DFT results

PBEsol run on Fe₃Co₅ [Amm2], (001)-plane biaxial strain: -2.4% finished: lattice parameter a = 3.997 angstrom, unit cell dimension b = 4.790 angstrom, c-axis lattice parameter = 8.749 angstrom, crystallographic density Dx = 9.164 g/cm3, mean nearest-neighbour (NN) spacing = 2.387 angstrom, smallest first-neighbour distance of iron = 2.385 angstrom
PBEsol run on HfZr₂SiO₈ [Pm] finished: conduction-band effective mass = 0.70 m_e
SevenNet-l3i5 (machine-learned potential) run on MnFeCo6Si8 [R3] finished: formation enthalpy = -0.59 eV atom⁻¹
PBEsol run on InSc2AlN4 [P-4m2], +1.5% biaxial strain in the (001) plane, other dimensions held finished: mean nearest-neighbour (NN) spacing = 2.060 angstrom, smallest first-neighbour distance of indium = 2.174 angstrom, largest In–ligand distance in the first coordination shell = 2.174 angstrom
PBEsol run on HfNiGeSi [Pm] finished: DOS near EF (about ±0.2 eV) = 0.518 states/eV per atom
rSCAN run on ScAlO3 [Cm] (remark: doubtful: it includes the strain energy of another functional's geometry) finished: formation enthalpy = -3.50 eV atom⁻¹
PBE run on SnSb [Pmna], -2% biaxial strain in the (001) plane finished: volume = 29.1 Å³/atom; vs measured: unstrained SnSb (Fm-3m): volume = 28.79 Å³/atom (diffraction)
SevenNet-l3i5+D3(BJ) (machine-learned potential) run on PbSiS₄ [P4̄m2] finished: formation enthalpy = -0.24 eV atom⁻¹
GFN1-xTB (tight binding) run on zinc-blende AlAs [F4̄3m], (110)-plane biaxial strain: -0.8% finished: E_strain = 1.051 meV per atom, average in-plane stress (tensile positive) = -0.969 GPa
r2SCAN run on CuCo₃ [R3̄m] (remark: doubtful: it includes the strain energy of another functional's geometry) finished: formation enthalpy = 0.05 eV atom⁻¹
PBEsol run on TaVSe₅ [Pm], at 1 GPa finished: lattice parameter a = 6.747 angstrom, unit cell dimension b = 3.777 angstrom, c-axis lattice parameter = 7.525 angstrom, crystallographic density Dx = 5.744 g/cm3, mean nearest-neighbour (NN) spacing = 2.393 angstrom, smallest first-neighbour distance of selenium = 2.336 angstrom
HSE06 run on Sc₂BiO₄Cl [P4/mmm] finished: calculated bandgap = 3.53 eV
PBE0@PBE run on NaLaZr₂O₆ [Fm3̄m] finished: calculated direct band gap = 5.462 eV
PET-OMat-S (machine-learned potential) run on CsRbGeI6 [F-43m] finished: formation enthalpy = -0.90 eV atom⁻¹
PBEsol run on HfWVC₃ [P3̄m1], at 15 GPa finished: DOS near EF (about ±0.4 eV) = 0.407 states/eV per atom
LDA run on SrPb [Cmcm] finished: DOS near EF (about ±0.2 eV) = 0.447 states/eV per atom
MACE-MPA-0 (machine-learned potential) run on In2GeHfO7 [Cm] finished: volume = 14.6 Å³/atom
SevenNet-0+D3(BJ) (machine-learned potential) run on Hf₂SiGeO₈ [Imm2] (remark: without LO-TO splitting) finished: highest optical phonon frequency at Γ = 858 cm^-1
PET-OMat-S (machine-learned potential) run on ScOF [R3̄m] (remark: without LO-TO splitting) finished: highest optical phonon frequency at Γ = 520 cm^-1
PBE run on InGaO3 [P63/mmc], +1.6% biaxial strain in the (0001) plane finished: volume = 12.2 Å³/atom; vs measured: unstrained InGaO3 (P63/mmc): volume = 11.42 Å³/atom (diffraction)
PET-OMat-S (machine-learned potential) run on ScSi₃ [Pm3̄m] finished: G_VRH = 27.97 GPa, Hill Young's modulus EH = 74.45 GPa, C11 = 95.79 GPa, C12 = 62.20 GPa, C44 = 39.36 GPa, νH = 0.331
LDA run on Mo₆PbS₈ Chevrel phase finished: formation enthalpy = -0.93 eV atom⁻¹
PET-OMAD-S (machine-learned potential) run on NaHZnSiO₄ [P2₁2₁2₁], (100)-plane biaxial strain: +0.75% finished: volume = 11.7 Å³/atom
PET-OMat-S (machine-learned potential) run on Co₂NiSi₆ [I4/mmm], (001)-plane biaxial strain: +2.4% (remark: without LO-TO splitting) finished: highest optical phonon frequency at Γ = 396 cm^-1
r2SCAN run on Ga3B2N5 [I-4m2] finished: calculated direct band gap = 3.360 eV
revPBE run on SiGe [P6̄m2] finished: calculated direct band gap = 0.668 eV
PBE run on Pb3Ti2SnO9 [Cm] finished: lattice parameter a = 11.22 angstrom, unit cell dimension b = 5.472 angstrom, c-axis lattice parameter = 7.323 angstrom, crystallographic density Dx = 7.418 g/cm3, mean nearest-neighbour (NN) spacing = 2.021 angstrom, cell angle beta (conventional cell) = 102.5 degrees
PBE+D3(BJ) run on TaWS₄ [P3̄m1], (0001)-plane biaxial strain: +1.2% finished: E_strain = 4.350 meV per atom, average in-plane stress (tensile positive) = 3.287 GPa
LDA run on Ti2ZrMoSi4 [Pm], +2.4% uniaxial strain along [100] finished: volume = 14.8 Å³/atom
LDA run on SnSi2Ge3 [I-4m2] (remark: without LO-TO splitting) finished: highest optical phonon frequency at Γ = 394 cm^-1
PBEsol run on TlBi [Pm3̄m] finished: formation enthalpy = 0.06 eV atom⁻¹
PBE run on 8H-SiC, under uniaxial strain of +1.6% in the [11̄00] direction finished: average Poisson strain = -0.218 %